First-principles data

crystal & symmetry & system & experimental value & functional & magnetic moment [μB/atom] \\
\hline
VMoO5 & P4/n & -2.4% biaxial strain in the (001) plane & - & HSE06 & 0.14 \\
tetragonal CoLa$_2$O$_4$ & I4/mmm & - & - & LAK & 0.37 \\
trigonal CMnSV & P3m1 & - & - & PBE & 0.45 \\
orthorhombic CoFeNiPt & Pmmm & (001)-plane biaxial strain: -0.8% & unstrained CoFeNiPt (alloy, Fm-3m): saturation moment per atom 1.452 μB (50 K, isothermal magnetization) & SCAN & 1.53 \\
monoclinic CoMnSb$_6$ & C2/m & - & - & r2SCAN & 0.25 \\
Bh CoPt & - & - & CoPt (CuAu type, P4/mmm): saturation moment per atom 1 μB (0 K, ordered state) & PBEsol & 1.10 \\
tetragonal AlLa$_2$MnO$_6$ & P4/mmm & - & - & SCAN & 0.40 \\
tetragonal Fe$_2$GeNi$_4$Si & P4/mmm & - & - & LDA & 0.64 \\